Computed values

Crystal	Symmetry	Case	Functional	Remark	Result	lab value
tetragonal Li2AlGaTe4	I-4, #82	-	LDA	-	electron band mass 0.49 mₑ	-
trigonal TiSSe	P3m1, #156	free-standing 2D crystal, 2-layer stack	MS2	-	DOS near E_F (about ±0.2 eV) 0.186 states/eV per atom	-
trigonal FeNiCu (11-20)	P3m1, #156	6.2 Å thick film	r2SCAN	doubtful: it includes the strain energy of another functional's geometry	specific surface energy 2.15 J m⁻²	-
rhombohedral Ge2Si3C5	R3m, #160	-	PBEsol	-	a 3.145 Å; c 40.05 Å	-
rhombohedral MnNiTi2O6	R3, #146	-	revPBE	-	maximum atom-resolved spin moment 4.316 μ_B	-
trigonal CdZnTe2 (11-20)	P3m1, #156	6.8 Å thick film	PBE	-	specific surface energy 0.18 J m⁻²	-
C11b Cr2Al	I4/mmm, #139	Sn-for-Al substitution, 1-in-9 replacement	PBEsol	doubtful: it includes the strain energy of another functional's geometry	substitution energy E_sub 0.96 eV	-
hexagonal In2GaAlO6	P-6m2, #187	neutral vacant O site (next to 3 Al), 30-atom simulation cell	PBE	-	calculated widest band gap in the vicinity of the Fermi level 0.781 eV; calculated E_LUMO − E_HOMO 0.000 eV	-
tetragonal Fe4Co (110)	I4/m, #87	4.4 Å thick film	MEAM (force field)	-	specific surface energy 2.49 J m⁻²	-
monoclinic PtPdAu2	P2/m, #10	neutral Pt-on-Au antisite defect (next to 6 Au, 4 Pd and 2 Pt), 32-atom cell, chemical potentials of the pure elements	SevenNet-l3i5 (machine-learned potential)	-	formation energy 0.26 eV	-
trigonal TaWC	P3m1, #156	B-for-C substitution, 1-in-9 replacement	PBE	doubtful: it includes the strain energy of another functional's geometry	substitution energy E_sub -0.06 eV	-
monoclinic YScInN3	C2/m, #12	-	PET-OMat-S (machine-learned potential)	-	volume per atom 13.2 Å3/atom	-
monoclinic Ga4PAs2Sb (010)	Cm, #8	6.2 Å thick film	PBE	-	⟨d_NN⟩ 2.454 Å; distance between the top and bottom atomic planes of the slab 4.923 Å; shortest nearest-neighbor distance 2.351 Å	-
cubic SrTiO3	Pm-3m, #221	neutral H interstitial, 40-atom simulation cell	SCAN	-	total magnetic moment per cell 1 μ_B; maximum atom-resolved spin moment 0.349 μ_B	-
orthorhombic Ta2NbC3 (010)	Immm, #71	4.5 Å thick film	PBE	-	DOS near E_F (about ±0.2 eV) 0.370 states/eV per atom	-
W3MoS6Se2	Cm	-	optB88-vdW	-	calculated E_gap 0.80 eV	-
rhombohedral Al2PSb	R3m, #160	-	HSE06	-	calculated E_gap 1.13 eV	-
Ge2Si3	C2/m	(100) surface, 11.4 Å film, hydrogen-capped	PBE	-	surface energy γ relative to the bulk crystal and gas-phase H2 0.300 J m⁻²	-
Li2MgZrO4	I-4m2	(100) surface, 8.4 Å film	HSE06	-	E_vac − E_VBM 6.27 eV	-
orthorhombic LaSO (110)	Cmce, #64	5.4 Å thick film	HSE06@PBE	-	calculated E_gap 3.22 eV	bulk LaSO (Cmce): band gap 2.56 eV (powder, diffuse reflectance)
monoclinic Li4Cl3Br (010)	C2/m, #12	9.1 Å thick film	PBE	-	electron affinity (EA) 1.78 eV	-
trigonal SnSi3Ge4	P3m1, #156	Al-for-Sn substitution, 1-in-4 replacement	LDA	-	DOS near E_F (about ±0.4 eV) 0.080 states/eV per atom	-
trigonal Mg2SSe (11-20)	P3m1, #156	8.3 Å thick film	HSE06	-	E_vac − E_VBM 6.98 eV	-
TiHf3NbC5	Cm	neutral C vacancy (site 4 of 5), 30-atom cell	optB88-vdW	-	DOS near E_F (about ±0.4 eV) 0.246 states/eV per atom	-
InGa3N4	P3m1	Si substituting for Ga (site 1 of 3), 1 in 12	PBEsol	-	substitution energy E_sub -0.48 eV	-
orthorhombic SrSnS3	Pnma, #62	-	PBEsol	-	a 8.114 Å; lattice constant b 3.868 Å; c 14.11 Å; ρ 4.537 g/cc; ⟨d_NN⟩ 2.630 Å; shortest nearest-neighbor distance 2.461 Å	-
orthorhombic MoReS2Te2	Imm2, #44	Sb-for-S substitution (next to 2 Mo and 1 Re), 6.25% Sb-doped	r2SCAN	-	a 7.042 Å; lattice constant b 7.363 Å; c 10.33 Å; average nearest-neighbor distance at the 3-coordinate dopant site 2.662 Å; relative change in volume per atom 0.632 %	-
oP10-FeB4 (010)	-	10.5 Å thick film	PBE	doubtful: it includes the strain energy of another functional's geometry	specific surface energy 3.47 J m⁻²	-
NaLaZr2O6	Imm2	-	MACE-MPA-0 (machine-learned potential)	-	formation energy from the elements -3.29 eV atom⁻¹	-
monoclinic GeSi5N8	Pm, #6	In-for-Si substitution (site 5 of 5), 1-in-15 replacement	LDA	doubtful: the moment doesn't fit the electron count, so bands are partly filled on this k-mesh	total magnetic moment per cell 0.603 μ_B; maximum atom-resolved spin moment 0.196 μ_B	-
AgIn5Se8	P-42m	-	PBEsol	-	a 5.785 Å; c 11.66 Å	a = 5.773, c = 11.584 Å (tetragonal P-42m, single crystal, 293 K, single-crystal XRD)
SnSSe	P21/m	sheet, 2 layers	PBE+D3	-	calculated E_g (direct) 0.963 eV	-